Calculations on SnSi7 in P3m1, No. 156 (+1.2% (0001) biaxial strain) with revTPSS yield a density of states within about 0.2 eV of the Fermi energy of 0.084 states/eV per atom.
Calculations on MgCd4ZnO6 in Pm, No. 6 with DFT-PBEsol yield a polycrystalline P-wave velocity of 4.780 km/s, a transverse sound velocity vt of the polycrystalline aggregate of 1.891 km/s and a Debye temperature ΘD from the average sound velocity of 244.1 K.
Calculations on Y2CuAl in Fm-3m, No. 225 with PET-OMAD-S (machine-learned potential) yield a volume per atom of 21.9 Å³ per atom.
With DFT-r2SCAN, we obtain for tetragonal PbTiO3 (uniaxial strain ε = -2% along [100]) (remark: without LO-TO splitting) a highest-frequency Γ mode without LO–TO splitting of 754 cm^-1. Experimentally, unstrained PbTiO3 (tetragonal perovskite, P4mm) has a highest zone-centre phonon of 626.8 cm⁻¹ (ceramic, 300 K, unpolarised Raman).